First-principles data

* C15 Zn2Hf (Fd-3m, cubic): AM05 spin moment of Hf 0.25 μB
* rocksalt EuSe: HSE06+D3 isotropic shear modulus 34.4 GPa, isotropic Young's modulus 83.7 GPa, isotropic Poisson's ratio 0.216, elastic constant C11 131 GPa, elastic constant C12 8.1 GPa, elastic constant C13 8.1 GPa [experiment: C11 = 116 GPa (cubic, 77 K), C12 = 12 GPa (cubic, 77 K)]
* 9R-RuBaO3: r2SCAN+D4 formation energy -2.1 eV/atom
* ZrLi2F6 (P-31m, trigonal): GGA-PBEsol (remark: the highest of several in any direction) LO phonon at Γ 620 cm⁻¹
* matlockite-type BiOI: HSE volume 27 Å³/atom [experiment: volume = 24.34 Å³/atom (295 K, diffraction)]
* NbCsB2O6 (Pmn21, orthorhombic): HSE volume 15 Å³/atom [experiment: volume = 14.58 Å³/atom (diffraction)]
* hcp Gd (P63/mmc): r2SCAN+rVV10 cohesive energy 4.29 eV per atom [experiment: cohesive energy = 4.12 eV per atom (heat of atomization)]
* FeBr2 (P-3m1, trigonal): r2SCAN+rVV10 cohesive energy 3.33 eV per atom [experiment: cohesive energy = 3.09 eV per atom (heats of formation)]